DFT results

Crystal & Symmetry & Case & Method & Remark & Atomic volume [Å³/atom] & measured \\
\hline
BeSe2Sn & R-3m & - & PBE & - & 21 & - \\
C3Hf2NTi2 & R-3m & +1% biaxial strain in the (0001) plane & PET-OMat-S (machine-learned potential) & - & 11 & - \\
CuLiS & P-42m & - & PBE & - & 15 & - \\
cubic chromium(III) nitride & - & - & LDA & not the ground state & 8 & volume 8.92 Å³/atom (diffraction) \\
HfTa2Nb2C5 & Imm2 & +2% biaxial strain in the (001) plane & PET-OMAD-S (machine-learned potential) & - & 11 & - \\
wurtzite GaN & P63mc & - & PBEsol & - & 11 & volume 11.52 Å³/atom (diffraction) \\
trigonal Se & P3121 & - & r2SCAN+D3(BJ) & - & 27 & volume 26.10 Å³/atom (diffraction) \\
tantalum dioxide fluoride & P4/mmm & -0.75% uniaxial strain along [110] & PET-OMAD-S (machine-learned potential) & - & 15 & - \\
In3PSb2 & I4/mmm & -0.8% uniaxial strain along [100] & PBE & - & 27 & - \\
titanium orthosilicate & P-6m2 & - & SevenNet-l3i5+D3(BJ) (machine-learned potential) & - & 21 & - \\
InN3Sc2 & P-3m1 & -1% biaxial strain in the (10-10) plane & PBEsol & - & 11 & - \\
Mo2N3Nb & P-6 & +1.5% uniaxial strain along [0001] & MACE-MPA-0 (machine-learned potential) & - & 11 & - \\